When a neutral Zr-on-Ti antisite in ScZrTiAl (space group P4/nmm) (32-atom cell) is calculated with HSE06, the density of states within about 0.4 eV of the Fermi energy is 0.724 states/eV per atom.

We ran PBEsol+D3(BJ) on a neutral missing phosphorus atom (v_{P}) in rhombohedral gallium phosphide (GaP) (space group No. 166) (P-rich limit, 28-atom supercell) (remark: doubtful: it includes the strain energy of another functional's geometry) and found that its E_form is 2.66 eV.

We ran HSE06 on double perovskite Ba2CdO6W and found that its theoretical widest band gap in the vicinity of the Fermi level is 4.368 eV and its theoretical gap between the highest occupied and lowest unoccupied levels is 4.368 eV.

When a film with its surfaces parallel to the (010) planes of RuSeSn (around 9 Å in thickness, indices relative to the ordered structure's axes, outermost Se exchanged for S) is calculated with HSE06, the work function φ is 4.60 eV.

When the (110) surface of Zr8Sn (space group I4/mmm) (13.6 Å film) is calculated with r2SCAN, the surface energy σ is 1.78 J m⁻².

We ran HSE06 on a neutral La vacancy (next to 2 As, 3 S and 1 Se) in La6As2SeS3 (space group C2/m) (36-atom cell) and found that its density of states within about 0.4 eV of the Fermi energy is 0.306 states/eV per atom.

We ran r2SCAN on a trigonal CN3Nb3W(11-20) slab (space group No. 156) (slab thickness = 5.9 Å) and found that its surface energy σ is 3.25 J m⁻².

We ran r2SCAN on a neutral missing tin atom (v_{Sn}) in trigonal La3PtRh2Sn3 (space group No. 157) (supercell size: 27 atoms) and found that its density of states within about 0.4 eV of the Fermi energy is 0.537 states/eV per atom.

We ran TM on an orthorhombic CNSTl(010) slab (space group No. 57) (slab thickness = 6.7 Å) and found that its conduction band minimum below the vacuum level is 3.45 eV.

When a hexagonal Ni5Pd(10-10) slab (space group No. 189) (slab thickness = 7.5 Å) is calculated with SevenNet-0 (machine-learned potential), the surface energy σ is 2.09 J m⁻².

When zinc on the palladium site (Zn_{Pd}) in tetragonal Ni2PdSn (space group No. 123) (1-in-8 replacement) is calculated with PBEsol (remark: doubtful: the average over energy may be far from the value at the Fermi level itself, and can even change the other way), the density of states within about 0.4 eV of the Fermi energy is 0.480 states/eV per atom.

We ran M06-SX on orthorhombic AgCNS and found that its theoretical band gap Eg is 3.78 eV. In the lab, AgCNS (C2/c) shows a band gap of 3.4 eV (powder, nanostructure, diffuse reflectance).

When a neutral missing magnesium atom (v_{Mg}) in tetragonal AgBaInMg2 (space group No. 107) (supercell size: 45 atoms) is calculated with PBEsol, the density of states within about 0.4 eV of the Fermi energy is 0.681 states/eV per atom.

When bismuth on the tin site (Bi_{Sn}) in orthorhombic CGeSiSn (space group No. 26) (1-in-8 replacement) is calculated with PET-OMat-S (machine-learned potential), the ΔE_sub is 1.10 eV.

When a neutral Te vacancy in CuTe2Se2 (space group P-1) (30-atom cell) is calculated with LDA, the density of states within about 0.4 eV of the Fermi energy is 0.422 states/eV per atom.

When a neutral gold antisite on the tin site (Au_{Sn}) in monoclinic Au2Sn2Sr3 (space group No. 12) (28-site supercell, all Δμ = 0 relative to the elemental phases) is calculated with PET-OMat-S (machine-learned potential), the E_form is -0.01 eV.

We ran PET-MAD-S 1.6 (machine-learned potential) on rhombohedral BiSc2Se (space group No. 166) and found that its K0 is 63 GPa.

When a neutral missing zirconium atom (v_{Zr}) in rhombohedral O6PbRu2Zr (space group No. 146) (40-site supercell, all Δμ = 0 relative to the elemental phases) is calculated with MS-PBEl (remark: doubtful: it includes the strain energy of another functional's geometry), the E_form is 6.30 eV.

We ran PBEsol on a tetragonal GeHfV(100) slab (space group No. 129) (slab thickness = 7.3 Å) and found that its surface energy σ is 2.63 J m⁻².

We ran N12-SX on SrSiAs2 (space group I-42d) and found that its theoretical Eg^dir is 1.691 eV and its directional harmonic mean hole mass ⟨1/mh*⟩⁻¹ is 0.289 m0.

We ran BEEF-vdW on a tetragonal KNa2Se4V(100) slab (space group No. 121) (slab thickness = 11.2 Å) and found that its theoretical Eg^dir is 0.988 eV.

We ran PBEsol on a tetragonal Co2NdP2(101) slab (space group No. 139) (slab thickness = 7.1 Å) and found that its density of states within about 0.2 eV of the Fermi energy is 1.364 states/eV per atom, its spin polarization near the Fermi level is 64.60 % and its largest atomic spin magnetic moment is 3.234 μB.

We ran rev-vdW-DF2 on a rhombohedral HgPb2Sr4(10-11) slab (space group No. 166) (slab thickness = 9.6 Å) and found that its work function φ is 2.90 eV.

When rhombohedral Al2FeLaO6 (space group No. 146) is calculated with WC (remark: not the ground state), the largest atomic spin magnetic moment is 3.955 μB.

When W5Si3 (space group C2/c) is calculated with MS-B86bl, the density of states within about 0.4 eV of the Fermi energy is 0.582 states/eV per atom.

When a neutral missing zirconium atom (v_{Zr}) (site 2 of 2) in monoclinic N6NbTi3Zr2 (space group No. 6) (24-site supercell, all Δμ = 0 relative to the elemental phases) is calculated with r2SCAN+SOC (remark: doubtful: it includes the strain energy of another functional's geometry), the E_form is 3.01 eV.

When hafnium on the titanium site (Hf_{Ti}) in gamma-CuTi-type AgTi (1-in-16 replacement) is calculated with MACE-MPA-0 (machine-learned potential), the ΔE_sub is 0.01 eV.

We ran HSE06 on neutral interstitial carbon (C_{i}) in tetragonal FeGaZr4 (space group No. 124) (24-site supercell, all Δμ = 0 relative to the elemental phases) (remark: doubtful: it includes the strain energy of another functional's geometry) and found that its E_form is 0.02 eV.

We ran PBEsol on iron on the scandium site (Fe_{Sc}) in monoclinic scandium niobate (ScNbO4) (space group No. 12) (1-in-6 replacement) and found that its total magnetic moment per cell is 5 μB and its largest atomic spin magnetic moment is 3.804 μB.

When an orthorhombic CeSe3Yb(100) slab (space group No. 63) (slab thickness = 6.0 Å) is calculated with r2SCAN (remark: 4f levels left out), the ionization energy is 5.45 eV.

We ran r2SCAN+rVV10 on a tetragonal Ni5Pt(110) slab (space group No. 123) (slab thickness = 3.6 Å) and found that its work function φ is 5.25 eV.

When tantalum on the niobium site (Ta_{Nb}) (site 5 of 5) in monoclinic ordered NbAs0.5P0.5 (space group No. 5) (1-in-16 replacement) is calculated with r2SCAN+D3(BJ)-ATM+SOC (remark: doubtful: the k-points may have missed a band edge, or a crossing of bands), the theoretical gap between the highest occupied and lowest unoccupied levels is 0.163 eV.